Calculated properties

ErFe3Co2 (P6/mmm), (11-21) surface by r2SCAN meta-GGA => r²SCAN adsorption energy of H₂O -1.03 eV, r²SCAN adsorption energy of NH₃ -0.98 eV, H₂O adsorption energy minus NH₃ adsorption energy with the r2SCAN meta-GGA functional -0.059 eV
perovskite CdVO3 (Pnma), (010) surface by r2SCAN meta-GGA (remark: on the CdO side of (010), nearest to Cd and O) => activation barrier Ea for H₂(ads) dissociation calculated with the r2SCAN functional 0.04 eV, TS energy for H₂ bond scission calculated with the r2SCAN meta-GGA -0.06 eV
orthorhombic Li₄Tb₃Sn₄(0 1 1) slab (Immm) by RPBE (remark: on (011), N next to Li and Tb, H to Sn and Tb) => E_ads(dissociated NH₃, adjacent fragments, RPBE) -0.70 eV
Ruddlesden-Popper Ba₂ZrO₄ by r2SCAN meta-GGA => surface oxygen vacancy formation energy 5.89 eV
orthorhombic HfTa₂C₂ (Immm) by r2SCAN meta-GGA => mean atomic volume 13.7 Å³/atom
triclinic Ca₇Pd₈ScTe₈O₄₈ (P1) by r2SCANh => ΔHf -1.51 eV/atom
orthorhombic Pr₆GeN₄ (Cmcm) by r2SCAN meta-GGA (remark: 4f levels left out) => calculated bandgap 0.00 eV
Ca2(Se2O5)(SeO3) (P-1) by r2SCAN meta-GGA => ΔHf -1.76 eV/atom
orthorhombic HfTe₅ (Cmcm) by r2SCAN meta-GGA => mean atomic volume 35.5 Å³/atom [observed: volume 32.95 Å³/atom (diffraction)]
orthorhombic Sc₄O₄Se₃(1 0 0) slab (Amm2) by band alignment (HSE06, as a correction to r2SCAN+rVV10) (remark: a learned potential puts a cut that couldn't be used 0.12 J/m² lower; the crystal distorts in a learned potential) => minimum band offset relative to InP (HSE06) -0.23 eV, HSE06 valence band offset (hole barrier) from InP at the most stable surface -0.23 eV, HSE06 conduction band offset relative to InP for the most stable surface 0.18 eV
tetragonal AgZn₂AlTe₄ (I-42m) by the study of doping limits (r2SCAN+rVV10, against HSE06's band edges) => CBM energy minus n-type Fermi-level pinning energy 0.97 eV, p-type doping limit relative to the valence band maximum 0.27 eV
CuC2O2N4H (P212121) by r2SCAN+rVV10 => net spin moment 0.00 μB per atom